Computed values

Formula & Symmetry & System & Method & Remark & Result & expt. \\
\hline
Zr$_{3}$C$_{2}$N & Immm & - & PBE & - & DOS within ~0.4 eV of E$_{F}$ 0.212 states/eV per atom; Drude ħω_p (rms average over x, y and z) 5.274 eV; directionally averaged resistivity–mean free path product 14.18 10⁻¹⁶ Ω m²; mixing enthalpy with respect to Fm-3m ZrN and Fm-3m ZrC -48.37 meV per atom & - \\
Pd2Pt2Si3Ge & Pm & - & MACE-MPA-0 (machine-learned potential) & - & volume per atom 15.4 Å³ per atom & - \\
Sn2Se3S & - & V substituting for Sn (next to 6 Se) in a sheet, 1 in 12 & PET-OMat-S (machine-learned potential) & - & ΔE$_{sub}$ -0.55 eV & - \\
WTiZr$_{2}$Si$_{8}$ & C222 & - & SCAN & doubtful: it includes the strain energy of another functional's geometry & heat of formation -0.40 eV atom⁻¹ & - \\
beta-Si3N4 & P63/m & - & PBE & - & cell parameter a 7.664 Å; c-axis length 2.926 Å & a = 7.608, c = 2.911 Å (β (hP14)) \\
NbYB$_{4}$ & Pmmm & neutral Nb vacancy, 24-atom cell, from the pure elements & PBEsol & - & ΔE$_{f}$ 5.43 eV & - \\
bcc In(111) & - & 9.7 Å film & PBEsol & - & E$_{surf}$ 0.43 J/m2 & In (I4/mmm): mean surface energy 0.63 J/m² (generally measured just below melting point) \\
SnHfS2Se2 & P3m1 & - & PBE+rVV10L & - & calculated VBM–CBM gap 0.64 eV & - \\
Mg$_{2}$CaLi & P4/mmm & - & PET-MAD-S 1.6 (machine-learned potential) & - & polycrystalline shear modulus in the Voigt-Reuss-Hill approximation 15.47 GPa; VRH-averaged elastic modulus E 38.22 GPa; single-crystal elastic constant C11 36.19 GPa; single-crystal elastic constant C12 11.90 GPa; single-crystal elastic constant C13 21.01 GPa; single-crystal elastic constant C33 39.88 GPa & - \\
VNa$_{3}$O$_{4}$ & I-42m & Sn at the vanadium position, under +2.4% of biaxial strain in the (001) plane, 1 in 4 & HSE06 & - & calculated width of the largest electronic gap close to E$_{F}$ 4.217 eV; calculated E$_{LUMO}$ − E$_{HOMO}$ 0.471 eV; net magnetic moment of the simulation cell (spin only) 1 μB; largest local spin magnetic moment μ$_{spin}$ 0.226 μB & - \\
Sn$_{3}$TiS$_{8}$ & R-3m & neutral Sn vacancy, 24-atom cell & r2SCAN & - & calculated width of the largest electronic gap close to E$_{F}$ 1.157 eV; calculated E$_{LUMO}$ − E$_{HOMO}$ 1.157 eV & - \\
Rh$_{2}$LiSi$_{2}$ & P4/mbm & Ge at the Si position, 1 in 12 & LDA & doubtful: it includes the strain energy of another functional's geometry & ΔE$_{sub}$ 0.69 eV & - \\
Hg$_{4}$Ca$_{3}$Sr$_{3}$ & Amm2 & Al at the Hg position (site 3 of 3), 25% Al & PBEsol & - & DOS within ~0.4 eV of E$_{F}$ 0.916 states/eV per atom & - \\
O1-CoO$_{2}$ & - & isolated sheet, 1 layer & LDA & - & magnetic moment per atom 0.32 μB per atom & - \\
AgIrLa$_{2}$Sb$_{2}$ & R3m & Mg at the Ag position, 1 in 4 & PBE & - & cell parameter a 4.726 Å; c-axis length 26.33 Å; mean distance between the dopant and its 8 nearest neighbours 3.114 Å; volumetric strain based on volume per atom 1.173 % & - \\
KLaTiO4 & P4/nmm & (100) surface, 7.6 Å film & PET-MAD-S 1.6 (machine-learned potential) & - & E$_{surf}$ 0.89 J/m2 & - \\
K4ZnAs2 & No. 166 & - & r2SCAN & - & volume per atom 36.4 Å³ per atom & volume 36.67 Å³/atom (293 K, diffraction) \\
Ge$_{2}$SSe & P2$_{1}$/m & isolated sheet, 1 layer & PBE & - & conduction band minimum below the vacuum level 3.32 eV & - \\
MoNbTaP$_{3}$ & R3 & As at the P position, 1 in 12 & PBEsol & - & DOS within ~0.4 eV of E$_{F}$ 0.378 states/eV per atom & - \\
TiHfSi$_{4}$ & F222 & W at the Ti position, 1 in 6 & PBE & - & cell parameter a 4.925 Å; unit-cell parameter b 8.449 Å; c-axis length 8.742 Å; mean distance between the dopant and its 10 nearest neighbours 2.746 Å; volumetric strain based on volume per atom -0.617 % & - \\
WHf$_{3}$O$_{8}$(010) & Cmmm & 6.9 Å film & PBE & - & DOS within ~0.2 eV of E$_{F}$ 0.519 states/eV per atom & - \\
GeSi$_{3}$O$_{8}$ & C2 & N at the O position (site 2 of 4), 6.25% N & PBE & - & cell parameter a 7.245 Å; unit-cell parameter b 7.265 Å; c-axis length 7.073 Å; mean distance between the dopant and its 2 nearest neighbours 1.781 Å; volumetric strain based on volume per atom 0.935 % & - \\
β-Pt$_{2}$Si & - & - & LDA & doubtful: it includes the strain energy of another functional's geometry & heat of formation -0.64 eV atom⁻¹ & Pt2Si (I4/mmm): formation enthalpy -213.4 kJ/mol, or -0.73719 eV/atom \\
In4GaAlN6 & No. 8 & - & PBEsol & - & volume per atom 13.8 Å³ per atom & - \\
cubic LuH$_{2}$ & - & - & r2SCAN & - & DOS within ~0.4 eV of E$_{F}$ 0.181 states/eV per atom & - \\
4H-SiC(10-10) & - & 10.7 Å film, hydrogen-capped & HSE06@PBE & - & VBM depth below vacuum 5.59 eV & - \\
V$_{3}$Nb$_{2}$TaN$_{6}$ & P31m & - & vdW-DF-cx & doubtful: it includes the strain energy of another functional's geometry & heat of formation -0.95 eV atom⁻¹ & - \\
Sn$_{2}$CGe & R3m & - & LDA & - & volume per atom 21.8 Å³ per atom & - \\
Mg3ZnSe4 & R-3m & (11-20) surface, 3.8 Å film & PBE+D3(BJ) & doubtful: it includes the strain energy of another functional's geometry & E$_{surf}$ 0.69 J/m2 & - \\
Sn2S3Se & Imm2 & neutral S vacancy (site 2 of 3), 24-atom cell, from the pure elements & PBE & - & ΔE$_{f}$ 1.22 eV & - \\
Al$_{2}$AsSb & P3m1 & neutral Sb vacancy, 36-atom cell & PBE & doubtful & net magnetic moment of the simulation cell (spin only) 0.375 μB; largest local spin magnetic moment μ$_{spin}$ 0.077 μB & - \\
inverse Heusler RuMn$_{2}$Si & F-43m & - & SCAN & doubtful & DOS within ~0.4 eV of E$_{F}$ 0.391 states/eV per atom; spin polarisation in the vicinity of the Fermi level 97.06 %; largest local spin magnetic moment μ$_{spin}$ 3.098 μB & - \\